Simulation summary

Experiment gives PtSi (Pnma) a formation enthalpy of -120 kJ/mol, or -0.62 eV/atom (298.15 K). When PtSi [P4/nmm] is calculated with RPA@r²SCAN, the heat of formation is -0.56 eV/atom. We ran PBEsol on Y3NiCu2Al3 intermetallic [P-62m] and found that its heat of formation is -0.52 eV/atom. We ran MACE-MPA-0 (machine-learned potential) on RhNiCuAl3 [Amm2] and found that its heat of formation is -0.51 eV/atom. When Ge2Bi2O5 [P-3m1] is calculated with LDA, the heat of formation is -1.02 eV/atom. When Ni4MgIn5Sn2 [P-42m] is calculated with r²SCAN, the heat of formation is -0.18 eV/atom. When the hafnium iridium bismuth antimonide Hf4Ir4Bi3Sb [P-43m] is calculated with r²SCAN+rVV10, the heat of formation is -0.80 eV/atom. We ran LDA on Ti4SiGe3Te4 [I-42m] (remark: doubtful: it includes the strain energy of another functional's geometry) and found that its heat of formation is -0.67 eV/atom. We ran HSE06 on PdNiIn2 intermetallic [P4/mmm] (remark: doubtful: it includes the strain energy of another functional's geometry) and found that its heat of formation is -0.46 eV/atom. We ran PBEsol on the yttrium vanadium boride YVB4 [P6/mmm] and found that its heat of formation is -0.74 eV/atom. When Ba2Pt2SnSbGe4 [Amm2] is calculated with r²SCAN+rVV10, the heat of formation is -0.71 eV/atom. We ran SOGGA on ZrWGe2Si2 [C2/m] (remark: doubtful: it includes the strain energy of another functional's geometry) and found that its heat of formation is -0.40 eV/atom. We ran PBEsol on the zirconium rhodium copper silicide ZrRhCuSi2 [I-4m2] and found that its heat of formation is -0.81 eV/atom. When Ir3WO8 [Immm] is calculated with BLYP (remark: doubtful: it includes the strain energy of another functional's geometry), the heat of formation is -1.20 eV/atom. When In5N2As3 [Imm2] is calculated with MACE-MPA-0 (machine-learned potential), the heat of formation is -0.03 eV/atom. When Cs2HgClBr3 [Immm] is calculated with PET-OMAD-S (machine-learned potential), the heat of formation is -1.40 eV/atom. We ran MACE-MPA-0 (machine-learned potential) on manganese gallium nitride [P4/mmm] (remark: not the ground state) and found that its heat of formation is -0.37 eV/atom. When MgHg3S3Te [Pmn2_1] is calculated with HSE06, the heat of formation is -0.53 eV/atom. We ran r²SCAN+D3(BJ)-ATM on Cs2SbOF5 [I4mm] and found that its heat of formation is -2.67 eV/atom. We ran r²SCAN+D3(BJ) on the strontium gold oxide SrAu2O4 [I4_1/a] and found that its heat of formation is -1.27 eV/atom. We ran WC on the cadmium mercury selenide Cd3HgSe4 [I-42m] and found that its heat of formation is -0.48 eV/atom. When Pb3Hg5S6Se2 [P3m1] is calculated with r²SCAN, the heat of formation is -0.31 eV/atom. We ran r²SCAN+D3(BJ) on the potassium tin hydride K2SnH6 [P-3m1] and found that its heat of formation is -0.09 eV/atom. We ran SCAN+rVV10 on In4BSb5 [Imm2] (remark: doubtful: it includes the strain energy of another functional's geometry) and found that its heat of formation is 0.06 eV/atom. We ran r²SCAN+rVV10 on Y2Co4SiGeAs2 [Amm2] and found that its heat of formation is -0.75 eV/atom.